Compound & Space group & System & lab value & Theory & Result \\
\hline
Cs2WO2F4 & C2/m & - & - & WC & calculated widest gap in the density of states around E_F 2.412 eV; calculated energy separation between the highest filled and lowest empty states 2.412 eV \\
KRhTe2 & P-3m1 & - & - & r2SCAN & unit-cell edge length a 4.100 Å; c 7.763 Å; ρ 5.835 g/cm3; avg. NN distance r_NN 2.901 Å; minimum nearest-neighbour distance 2.701 Å \\
Mo2Se3Te & P2/m & - & Mo2Se3Te (alloy, P63/mmc): optical gap = 1.42 eV (1 layer, photoluminescence peak) & GLLB-SC & calculated minimum direct band gap 1.446 eV \\
Ga8N5P3 & P3m1 & point defect C(N) (site 1 of 5), 1 in every 15 substituted & - & PET-OMat-S (machine-learned potential) & energy of substitution 1.94 eV \\